{"formula": "TlSbSe2", "sg": "C2/c", "xc": "HSE06", "calculated minimum vertical gap between the valence and conduction bands [eV]": 1.39, "calculated band-gap energy (incl. SOC) [eV]": 0.94, "expt.": "TlSbSe2 (monoclinic, P21): band gap = 0.82 eV (single crystal)"}
{"formula": "Mg4FeS5", "sg": "R-3m", "xc": "HSE06", "calculated minimum vertical gap between the valence and conduction bands [eV]": 3.17}
{"formula": "chalcopyrite magnesium silicon nitride", "xc": "HSE06", "calculated minimum vertical gap between the valence and conduction bands [eV]": 4.96, "expt.": "MgSiN2 (Pna21): smallest direct gap = 6.35 eV (film, optical transmittance)"}
{"formula": "Fe2ZnGa4Ge", "sg": "Pnnm", "xc": "HSE06", "calculated minimum vertical gap between the valence and conduction bands [eV]": 1.20}
{"formula": "ordered CdSn0.5Ge0.5P2", "sg": "I-4", "xc": "HSE06", "calculated minimum vertical gap between the valence and conduction bands [eV]": 1.40}
{"formula": "CsTaB2O6", "sg": "Pmn21", "xc": "HSE06", "calculated minimum vertical gap between the valence and conduction bands [eV]": 5.27, "calculated band-gap energy (incl. SOC) [eV]": 4.95}
{"formula": "Fe5Ga10Ge", "sg": "P2/m", "xc": "r2SCAN", "calculated minimum vertical gap between the valence and conduction bands [eV]": 0.38}
{"formula": "HgPdPt2S4", "sg": "P42/mmc", "xc": "HSE06", "calculated minimum vertical gap between the valence and conduction bands [eV]": 1.35}
{"formula": "alpha-GeTe", "sg": "R3m", "xc": "r2SCANh", "calculated minimum vertical gap between the valence and conduction bands [eV]": 1.20, "mass density [g cm⁻³]": 5.92, "expt.": "density = 6.14 g/cm³"}
{"formula": "GdRu2Sb", "sg": "Fm-3m", "xc": "HSE06", "calculated minimum vertical gap between the valence and conduction bands [eV]": 0.27}
{"formula": "YSbCl6", "sg": "R-3", "xc": "HSE06", "calculated minimum vertical gap between the valence and conduction bands [eV]": 3.91, "calculated band-gap energy (incl. SOC) [eV]": 3.69}
{"formula": "tetragonal sodium thiophosphate", "sg": "P-421c", "xc": "r2SCAN+rVV10", "calculated minimum vertical gap between the valence and conduction bands [eV]": 2.60, "expt.": "band gap = 4.05 eV (powder, UV-vis diffuse reflectance)"}
{"formula": "scheelite zirconium germanate", "xc": "HSE06", "calculated minimum vertical gap between the valence and conduction bands [eV]": 5.93}
{"formula": "(NO)(CO2)(BF4)", "sg": "P21/m", "xc": "HSE06", "calculated minimum vertical gap between the valence and conduction bands [eV]": 4.65}
{"formula": "Zn2InPS2", "sg": "P3m1", "xc": "HSE06", "calculated minimum vertical gap between the valence and conduction bands [eV]": 1.73, "calculated band-gap energy (incl. SOC) [eV]": 1.68}
{"formula": "ordered Ga0.25Al0.75N", "sg": "P3m1", "xc": "HSE06", "calculated minimum vertical gap between the valence and conduction bands [eV]": 4.74, "calculated band-gap energy (incl. SOC) [eV]": 4.73, "mass density [g cm⁻³]": 4.04, "energy relative to competing phases [meV per atom]": 6, "expt.": "Ga0.25Al0.75N (alloy, wurtzite, P63mc): band gap = 5.25 eV (film, 300 K, deep-UV photoluminescence)"}
{"formula": "Be2Si3O8", "sg": "C2", "xc": "HSE06", "calculated minimum vertical gap between the valence and conduction bands [eV]": 7.65}
{"formula": "HfI2", "sg": "P63/mmc", "xc": "HSE06", "calculated minimum vertical gap between the valence and conduction bands [eV]": 1.68}
{"formula": "BeB2S4", "sg": "I-4", "xc": "HSE06", "calculated minimum vertical gap between the valence and conduction bands [eV]": 3.27, "mass density [g cm⁻³]": 2.69, "energy relative to competing phases [meV per atom]": 37}
{"formula": "RbPrZnS3", "sg": "Pnma", "xc": "HSE06", "remark": "4f levels left out", "calculated minimum vertical gap between the valence and conduction bands [eV]": 2.31}
{"formula": "YAcO3", "sg": "Pnma", "xc": "PBE0", "calculated minimum vertical gap between the valence and conduction bands [eV]": 6.73, "calculated band-gap energy (incl. SOC) [eV]": 6.54, "mass density [g cm⁻³]": 7.61, "energy relative to competing phases [meV per atom]": -2}
{"formula": "CsLa(SeO3)I2", "sg": "P21/m", "xc": "HSE06", "calculated minimum vertical gap between the valence and conduction bands [eV]": 5.07, "calculated band-gap energy (incl. SOC) [eV]": 4.73, "mass density [g cm⁻³]": 4.11, "energy relative to competing phases [meV per atom]": 5}
{"formula": "MgCdS2", "sg": "P3m1", "xc": "HSE06", "calculated minimum vertical gap between the valence and conduction bands [eV]": 2.44}
{"formula": "Ga3N2O2F11", "sg": "C2/c", "xc": "HSE06", "calculated minimum vertical gap between the valence and conduction bands [eV]": 5.16}